Computed values

1. GdPt5Al2 (space group I4/mmm): HSEsol volume 15.5 Å³ per atom
2. Zr-Zn-Ga compound ZrZnGa₂ (space group #123): r²SCAN volume 16.5 Å³ per atom
3. B1 Ga1 N1 P1 (space group #156): PET-OMat-S (machine-learned potential) volume 12.0 Å³ per atom
4. ScPt5S (space group P4/mmm): SevenNet-l3i5 (machine-learned potential) volume 16.0 Å³ per atom
5. Ge2 Mo1 Si2 V1 (space group #8): r²SCAN volume 13.9 Å³ per atom
6. AuAlTe₂ (gold aluminum telluride) (space group #122): AM05 volume 29.7 Å³ per atom
7. Ta₂NbMoS₈ (tantalum niobium molybdenum sulfide) (space group #25): r2SCAN+D3(BJ) volume 19.2 Å³ per atom
8. Hf-Pt compound HfPt₂ (space group #69): MACE-MPA-0 (machine-learned potential) volume 17.6 Å³ per atom
9. Sc₂InAl₃N₆ (scandium indium aluminum nitride) (space group #164): r²SCAN volume 10.0 Å³ per atom
10. Zr-Fe-Au compound ZrFe₄Au (space group #216): EAM (force field) volume 13.4 Å³ per atom
11. As3 In4 N1 (space group #8): HISS volume 24.1 Å³ per atom
12. Fe₃Mo₃Ge₂ (iron molybdenum germanide) (space group #155): PET-OMat-S (machine-learned potential) volume 13.5 Å³ per atom
13. In7P5Sb2 (space group R3m): r2SCAN+D4 volume 28.0 Å³ per atom
14. Br5 Cl1 Cs2 Ge1 (space group #107): HSE volume 36.2 Å³ per atom
15. CuHg₂GaS₄ (copper mercury gallium sulfide) (space group #82): HISS volume 21.8 Å³ per atom
16. TlCdInI2Br4 (space group C2): HSE volume 38.2 Å³ per atom
17. CH4 (space group C2/c), at 2 GPa: rVV10 volume 7.0 Å³ per atom
18. Ba1 Ge1 P2 (space group #122): DFT-LDA volume 24.8 Å³ per atom
19. ordered Mg₀.₄Hg₀.₆Se₀.₆Te₀.₄ (space group #160), (0001) in-plane biaxial strain of +3%: HSE volume 31.8 Å³ per atom
20. InVO₂ (indium vanadium oxide) (space group #166): PET-OMat-S (machine-learned potential) volume 13.7 Å³ per atom
21. O2 Sc2 Si1 (space group #139): r²SCAN volume 15.7 Å³ per atom
22. y-Y₂Si₂O₇: GGA-PBEsol volume 12.7 Å³ per atom [experiment: volume = 12.79 Å³/atom (diffraction)]
23. O1 Se3 Sr4 (space group #166): r²SCAN volume 27.0 Å³ per atom
24. Ga2 S1 Sb1 (space group #12): HISS volume 20.5 Å³ per atom
25. Cl1 O3 Sc1 Sr2 (space group #129), [110] axis strained uniaxially by -1.5%: GGA-PBEsol volume 16.3 Å³ per atom
26. HfMnIrRh (space group F-43m): HSE volume 15.9 Å³ per atom
27. tau-MnAl (space group #123), (110) in-plane biaxial strain of -2.4%: HSE03 (remark: doubtful) volume 14.7 Å³ per atom
28. Ga1 S1 Sb1 Se2 (space group #160): HSE06+D3 volume 25.9 Å³ per atom
29. Y₂ScCu₃O₆ (yttrium scandium copper oxide) (space group #12): MACE-MPA-0+D3(BJ) (machine-learned potential) volume 14.6 Å³ per atom
30. chalcopyrite AgAlS2 (space group I-42d): WC volume 20.8 Å³ per atom [experiment: volume = 20.80 Å³/atom (diffraction)]
31. VS₂ (vanadium sulfide) (space group #166), (0001) in-plane biaxial strain of -1.6%: rVV10 volume 17.5 Å³ per atom
32. C5 Hf1 Nb2 Si2 (space group #160): r2SCAN+SOC volume 13.0 Å³ per atom